DFT results

r²SCAN, against HSE06's band edges predicts that interstitial hydrogen in Ga₈CuLi₇Te₁₆ (No. 81) has a donor depth below Ec of 1.03 eV, an acceptor transition level relative to the valence band maximum of 1.09 eV, a depth of the defect's deepest level from the nearer band edge of 1.03 eV and a formation energy of H_i⁺ at the VBM of 0.80 eV.
HSE06 gives In₂Bi₃O₂F₁₁ (No. 62) a calculated energy gap of 3.90 eV.
Experimentally, BaBAsO5 (P31) has a volume of 13.54 Å³/atom (diffraction). r²SCAN gives stillwellite-type BaBAsO₅ a volume of 13.8 Å³ per atom.
HSE06 gives GaLaTe₂ (No. 11) a calculated smallest direct gap of 1.60 eV and a calculated energy gap including spin-orbit interaction of 1.47 eV.
LDA gives Zr₁₄CsS₁₂ (No. 65) (compare: mixture) a LDA equilibrium volume of 19.61 Å³ per atom and an energy of formation ΔEf (DFT-LDA) of -1.587 eV/atom.
r²SCAN predicts that Mg3CdO4 (Cmmm) has a volume of 10.3 Å³ per atom.
the study of a defect (r²SCAN, against HSE06's band edges) predicts that a magnesium-for-scandium substitution in IrScS₃ (No. 148) has a formation energy of the dopant with the Fermi level at midgap of 0.22 eV.
r²SCAN gives Tc₂V₂Ti (No. 123) a volume of 14.0 Å³ per atom.
r²SCAN predicts that ScB₂C (No. 55) has a formation energy per atom of -0.66 eV/atom.
the study of a defect (r²SCAN+rVV10, along one configuration coordinate) predicts that a germanium-for-arsenic substitution in Al₅As₃S₃ (No. 7) has a defect Huang-Rhys factor S of 6.2 and an acceptor emission bandwidth at RT of 0.29 eV.
r²SCAN gives a (012)-oriented surface of Ga₃PtNi₂ (No. 19) (no spin) a work function Φ of 4.79 eV.
r²SCAN+D4 gives Sb₄Te (No. 12) a formation energy per atom of -0.01 eV/atom.